Computed values

Within r2SCAN, ZrFe₄P₂H (space group Pmn2₁) is found to have a maximum magnetic moment on an individual atom of 2.40 Bohr magnetons, a μ_0M of 1.15 T, an absolute value of the spin polarization at E_F of 23 % and an energy advantage of parallel spin alignment over the best alternative arrangement of 55 meV per magnetic atom.

Within PBE, sodium iron trifluoride (space group Cmcm) is found to have a maximum magnetic moment on an individual atom of 3.38 Bohr magnetons, a μ_0M of 0.00 T and an energy advantage of parallel spin alignment over the best alternative arrangement of -20 meV per magnetic atom. Experimentally, NaFeF3 (Pnma) has an ordered moment of 4.25 μB (for Fe, at 2 K, by neutron diffraction, on a powder).

Within r²SCAN+U+rVV10, TlFeO(OH)3 (space group P1) is found to have a maximum magnetic moment on an individual atom of 3.85 Bohr magnetons, a μ_0M of 0.00 T and an energy advantage of parallel spin alignment over the best alternative arrangement of -99 meV per magnetic atom.

Ca₂TiRuO₆ (space group P2₁/c) was studied in r2SCAN, where its maximum magnetic moment on an individual atom equals 1.13 Bohr magnetons, its μ_0M equals 0.21 T and its absolute value of the spin polarization at E_F equals 100 %.